Crystal & Space group & System & Functional & Remark & Result & lab value \\
\hline
MoZr2C2N & P3m1 & - & DFT-LDA & doubtful: it includes the strain energy of another functional's geometry & formation energy -0.9 eV/atom & - \\
ZrSnSe4 & - & two-dimensional (2D) nanosheet & DFT (PBE) & - & work function 5.9 eV & - \\
RbK2NiF6 & I4/m & - & PBE+U & - & volume 18 Å³/atom & - \\
MgCuSn & F-43m & - & DFT (PBE) & - & volume 20 Å³/atom & volume 20.09 Å³/atom (diffraction) \\